Simulation summary

We ran RPA@r²SCAN on CrB3 (R-3m, rhombohedral) and found that its formation energy is -0.25 eV per atom.
We ran HSE06 on Sc2VAsO8 (I-4, tetragonal) (under uniaxial strain of +2% in the [001] direction) and found that its mean electron effective mass is 3.14 electron masses.
When NaSnF2Br (P21/m, monoclinic) is calculated with PET-MAD-S 1.6 (machine-learned potential), the volume is 20.7 Å³ per atom.
We ran HISS on BaPb5 (P6/mmm, hexagonal) and found that its volume is 33.0 Å³ per atom.
When Sb2TeO6 (Ccce, orthorhombic) is calculated with SevenNet-l3i5 (machine-learned potential), the formation energy is -0.97 eV per atom.
We ran PBEsol on MoAs2 (C2/m) (+2% biaxial strain in the (010) plane, other dimensions held) and found that its density of states within about 0.2 eV of the Fermi level is 0.389 states/eV per atom, its energy relative to the unstrained cell is 15.61 meV/atom and its mean in-plane stress, positive in tension is 7.173 GPa.
When LaFe2Ge (P63/mmc, hexagonal) is calculated with MGGAC, the net magnetic moment is 1.05 μB per atom.
We ran MS0 on Li2RaSiSe4 (I-42m) and found that its mean electron effective mass is 0.42 electron masses.
We ran LDA on ordered Hf0.75Zr0.25S1.25Te0.75 (P3m1, trigonal) (+2.4% (0001) biaxial strain) and found that its density of states within about 0.4 eV of the Fermi level is 0.282 states/eV per atom.
We ran LDA on Pt2NiAl3 (P-4m2, tetragonal) and found that its density of states within about 0.2 eV of the Fermi level is 0.501 states/eV per atom.
We ran r2SCAN on Pb3ZnS4 (P-43m) and found that its mean electron effective mass is 0.31 electron masses.
When NaCdF3 (R3c, rhombohedral) (under uniaxial strain of -1% in the [11-20] direction) is calculated with DD-PBE0, the theoretical band gap is 8.33 eV.
When InGeP (P3m1) (+0.75% biaxial strain in the (0001) plane) is calculated with PBEsol+D3(BJ), the volume is 24.2 Å³ per atom.
When C18H14N2S4 (P21/c, monoclinic) is calculated with mTASK, the mean electron effective mass is 3.32 electron masses.
We ran r2SCAN on In2BSbAs2 (Imm2, orthorhombic) and found that its density is 5.679 g/cm³, its mean distance to the nearest neighbour is 2.460 Å, its lattice constant a is 4.038 Å, its lattice constant b is 4.071 Å, its lattice constant c is 18.22 Å and its mean distance from the Sb site to its 2 nearest neighbours is 2.372 Å.
When BiSbSe2Te (P3m1, trigonal) (in the InSbSe2Te lattice) is calculated with r²SCAN+D3(BJ), the mean distance to the nearest neighbour is 2.899 Å and the mean distance from the Bi site to its 6 nearest neighbours is 2.919 Å.
We ran PBEsol on ordered Al0.2Sc0.8N (R-3m, rhombohedral) and found that its volume is 10.6 Å³ per atom.
We ran MACE-MPA-0 (machine-learned potential) on TaNb3Mo3Al (R3, rhombohedral) and found that its bulk modulus is 188 GPa.
When WRu8 (I4/mmm) is calculated with r2SCAN, the bulk modulus is 331 GPa.
When TaW5Cr (Fmm2, orthorhombic) is calculated with GAM, the formation energy is 0.06 eV per atom.
When TiV3Te8 (R-3m, rhombohedral) (↑↑↓ spin order) is calculated with LDA, the theoretical band gap is 0.00 eV.
We ran PBEsol on FePtNi14 (Amm2, orthorhombic) (-0.75% (100) biaxial strain) and found that its density of states within about 0.4 eV of the Fermi level is 1.429 states/eV per atom, its spin polarisation near the Fermi level is -59.20 %, its largest spin moment on one atom is 2.734 μB, its energy relative to the unstrained cell is 1.687 meV/atom and its mean in-plane stress, positive in tension is -3.593 GPa.
We ran HSE06 on NaHoO2 (R-3m, rhombohedral) and found that its largest spin moment on one atom is 3.939 μB.
When Mn2Fe3Pt2Ni (Pmm2, orthorhombic) is calculated with PBEsol (remark: not the ground state), the volume is 12.5 Å³ per atom.
When Pd2ZrPb3 (Fmm2, orthorhombic) is calculated with HSE06, the bulk modulus is 88 GPa.
We ran LDA on Zr2B3 (Cmcm, orthorhombic) (under uniaxial strain of +2% in the [001] direction) and found that its density of states within about 0.2 eV of the Fermi level is 0.404 states/eV per atom.
When TiSn3SSe7 (P3m1, trigonal) is calculated with PET-MAD-S 1.6+D3(BJ) (machine-learned potential), the lowest optical phonon at the zone centre (negative if imaginary) is 16.25 cm⁻¹.
When NaHCl2 (Pnnm, orthorhombic) (under uniaxial strain of +4.5% in the [010] direction) is calculated with GW (G0W0 from PBEsol), the theoretical band gap is 8.22 eV.
We ran CAM-B3LYP on hexagonal delafossite ScCuO2 (shear strain of +1.5% between the [11-20] and [1-100] directions) and found that its theoretical smallest direct gap is 7.003 eV. As measured, unstrained ScCuO2 (3-layer polytype, R-3m) has an optical gap of 3.88 eV (powder, UV-vis absorption spectra).
We ran PBEsol on UMn2Sn2 (I4/mmm, tetragonal) (remark: not the ground state; doubtful: the average over energy may be far from the value at the Fermi level itself, and can even change the other way) and found that its density of states within about 0.2 eV of the Fermi level is 1.828 states/eV per atom.
When CsRb2IrO4 (I-4m2, tetragonal) is calculated with r2SCAN, the formation energy is -1.37 eV per atom.
When Ti5CoZn4 (P4/mmm, tetragonal) is calculated with PET-OMat-S (machine-learned potential), the elastic constant C44 is 48.87 GPa, the Poisson's ratio (Hill average) is 0.367, the longitudinal speed of sound in a polycrystal is 5.159 km/s, the transverse speed of sound in a polycrystal is 2.366 km/s and the elastic Debye temperature is 321.3 K.